Crystal	Space group	System	Theory	Result	measured
SrAl2Sb2O7	R32	-	r2SCAN meta-GGA	volume per atom 16 Å³/atom	-
Mg3MnTe4	P-4m2	-	r2SCAN meta-GGA	volume per atom 33 Å³/atom	-
Ca2FeCoB2	P-4m2	-	r2SCAN meta-GGA	D_calc 3.41 g/cc; energy relative to competing phases 55 meV atom⁻¹; atomization energy per atom 4.53 eV atom⁻¹; DOS at EF 0.56 per eV per atom	-
Bi5Cu2O12	C2/m	-	r2SCAN meta-GGA	net magnetic moment μ 0.3 μB/atom	-
LiCu2	Fd-3m	-	the RPA on the volume (on r²SCAN's orbitals)	RPA equilibrium volume 13.55 Å³/atom	-
Ag3PS4	I-42m	-	HSE06 hybrid DFT	enthalpy of formation -0.3 eV atom⁻¹	-
YSc5N6	C2/m	-	HSE06 hybrid DFT	theoretical band-gap energy 0.9 eV	-
Ba4AsS2 (001) surface	Cmcm	-	r2SCAN meta-GGA	surface energy σ 0.4 J m-2	-
TiReSi	P-62m	-	r2SCAN meta-GGA	D_calc 10.17 g/cc; energy relative to competing phases -222 meV atom⁻¹; atomization energy per atom 6.42 eV atom⁻¹; DOS at EF 0.21 per eV per atom	-
BiScO3	R3c	-	r²SCAN+rVV10	enthalpy of formation -2.6 eV atom⁻¹	-
MnFeB2	Amm2	-	r2SCAN meta-GGA	site magnetic moment (max.) 2.47 Bohr magnetons; μ_0M_s 1.55 T; abs((N_↑ − N_↓)/(N_↑ + N_↓)) at EF 19 %; energy advantage of parallel spin alignment over the best alternative arrangement 43 meV per magnetic atom	MnFeB2 (alloy, Pnma): saturation moment per atom 0.6816 μB (magnetometry)
Ca2ZnSi	P21/m	-	r2SCAN meta-GGA	D_calc 2.92 g/cc; energy relative to competing phases 27 meV atom⁻¹; atomization energy per atom 3.03 eV atom⁻¹; DOS at EF 0.12 per eV per atom	-
Nd6RuO12	R-3	-	r2SCAN meta-GGA	bulk modulus 138 GPa	-
FeCoB2	P21/m	-	r2SCAN meta-GGA	site magnetic moment (max.) 1.88 Bohr magnetons; μ_0M_s 0.00 T; abs((N_↑ − N_↓)/(N_↑ + N_↓)) at EF 0.00 %; energy advantage of parallel spin alignment over the best alternative arrangement -46 meV per magnetic atom	-
ScIr2O6	P42/mnm	-	r2SCAN meta-GGA	volume per atom 11 Å³/atom	-
K2Hg3F8	C2/m	-	HSE06 hybrid DFT	theoretical minimum direct band gap 3.85 eV	-
Zr4Ti3	P63/m	-	r2SCAN meta-GGA	D_calc 5.79 g/cc; energy relative to competing phases 49 meV atom⁻¹; atomization energy per atom 5.21 eV atom⁻¹; DOS at EF 0.97 per eV per atom	-
hexagonal BaTcO3	-	spin-unpolarized	r2SCAN meta-GGA	theoretical band-gap energy 0.0 eV	-
perovskite CsCaCl3 (210) surface	-	-	r²SCAN+rVV10	surface energy σ 0.4 J m-2	-
TiV3	P4/nmm	(001) surface	r2SCAN meta-GGA	surface energy σ 1.6 J m-2	-
Pd2Sn3	P63/mmc	-	r2SCAN meta-GGA	modulus of rigidity 32 GPa; Young's modulus 87.5 GPa	-
LiAlTiO4	Imma	-	r2SCAN meta-GGA	enthalpy of formation -3.1 eV atom⁻¹	-
V7W	R-3m	-	r²SCAN+DMFT at 600 K with a fixed double counting, paramagnetic	paramagnetic DMFT band gap 0.0 eV; DMFT mass enhancement 1.24; DMFT Sommerfeld coefficient per mole of formula units 35.5 mJ/(mol K²); maximum root-mean-square z component of the instantaneous local moment in DMFT 1.86 Bohr magnetons; maximum persistent local moment μ_loc (one Cartesian component, paramagnetic DMFT) 0.26 Bohr magnetons	-
antiperovskite Cr3GaN	Pm-3m	-	DFT (PBEsol)	bulk modulus 262 GPa	-
NiMnF6	R-3	-	r²SCAN+U	D_calc 4.12 g/cc; energy relative to competing phases -75 meV atom⁻¹	-
Zr3Mn4Ge4	Immm	-	r2SCAN meta-GGA	enthalpy of formation -0.6 eV atom⁻¹	-
Hf5Co	Cmcm	(001) surface, no spin	r2SCAN meta-GGA	surface energy σ 2.0 J m-2	-
MoAlB MAB phase	Cmcm	-	DFT (PBEsol)	net magnetic moment μ 0.0 μB/atom	-
Hf3SnO8	P2	-	HSE06 hybrid DFT	enthalpy of formation -3.1 eV atom⁻¹	-
Fe6Ge5	C2/m	-	r2SCAN meta-GGA	site magnetic moment (max.) 2.51 Bohr magnetons; μ_0M_s 1.02 T; abs((N_↑ − N_↓)/(N_↑ + N_↓)) at EF 28 %; energy advantage of parallel spin alignment over the best alternative arrangement 21 meV per magnetic atom	-
Fe7Al	Fm-3m	-	r²SCAN+DMFT at 600 K with a fixed double counting	share of the density of states projected onto magnetic ions at the poorer gap edge in dynamical mean-field theory (0 if there is no gap or a wide band sets it) 0.00 %; DMFT average long-lived local moment per Fe atom 1.37 Bohr magnetons	-
Cs2GeCl6	Fm-3m	-	r²SCAN+rVV10	modulus of rigidity 8 GPa; Young's modulus 21 GPa	-